DFT results

According to hybrid DFT (HSE06), zinc blende gallium(III) nitride (F-43m) has a V/N of 11.4 A^3/atom. In the lab, GaN (P63mc) shows a volume of 11.52 Å³/atom (diffraction).
According to EAM (force field), Ti4PdAg (Cmmm) (remark: doubtful: it relaxed to a cell whose proportions differ from the given one's by over 8%) has a Hill shear modulus of 32.95 GPa, an E_VRH of 89.68 GPa, a Poisson's ratio (Hill) of 0.361, a longitudinal acoustic velocity (polycrystalline average) of 4.855 km/s, a speed of sound (shear waves, polycrystal) of 2.264 km/s and a Θ_D (elastic) of 292.5 K.
According to DFT (r2SCAN), wolframite-type scandium tantalate (uniaxially strained by -2% along [010]) has a V/N of 11.5 A^3/atom.
At the DFT-PBEsol level, NaInS2 (P3m1) shows a formation energy from the elements of -0.85 eV atom⁻¹.
At the PET-OMAD-S (machine-learned potential) level, Ta2Nb2VN5 (P3m1) shows an elastic stiffness coefficient c44 of 192.3 GPa, a Poisson's ratio (Hill) of 0.230, a longitudinal acoustic velocity (polycrystalline average) of 7.328 km/s, a speed of sound (shear waves, polycrystal) of 4.338 km/s and a Θ_D (elastic) of 658.7 K.
At the DFT (r2SCAN) level, SnAgSb (P4/nmm) shows a density of 7.610 g cm⁻³, an average distance from each atom to its closest neighbor of 3.041 Å, a lattice constant a of 4.351 Å, a unit-cell edge length c of 8.030 Å and an average distance from the Sn site to its 9 nearest neighbors of 3.277 Å.
According to DFT (r2SCAN), Hf2CuIr (Fm-3m) (remark: doubtful) has an average band velocity magnitude at E_F of 4.121 10⁵ m/s.
At the DFT-PBEsol level, CaAl (Cmcm) (lattice fixed to that of SrAl) shows a density of states N(E) averaged over approximately E_F ± 0.2 eV of 0.701 states/eV per atom and an average band velocity magnitude at E_F of 4.266 10⁵ m/s.
At the GFN1-xTB (tight binding) level, Ag2TeI4 (I4/m) (-1.6% (100) biaxial strain) shows a V/N of 34.4 A^3/atom.
According to rVV10, selenium(IV) oxide (Pmc21) (uniaxially strained by +2% along [010]) (remark: doubtful: it relaxed to a cell whose proportions differ from the given one's by over 8%) has a V/N of 14.7 A^3/atom. In the lab, unstrained SeO2 (P42/mbc) shows a volume of 14.65 Å³/atom (173 K, diffraction).
At the rVV10 level, Pt2Si2S5O (Cm) (remark: doubtful: the cell and its end members may not have kept one structure) shows an E_mix (ref. PtSiS3 and PtSiO3, both C2/m) of 1.163 meV atom⁻¹.
At the DFT-PBEsol level, HgZn5S4Se2 (P3m1) shows a hole effective mass (harmonic mean over directions) of 0.366 m₀, a Hill shear modulus of 28.08 GPa, an E_VRH of 74.25 GPa, an elastic stiffness coefficient c11 of 106.6 GPa and an elastic stiffness coefficient c12 of 53.01 GPa.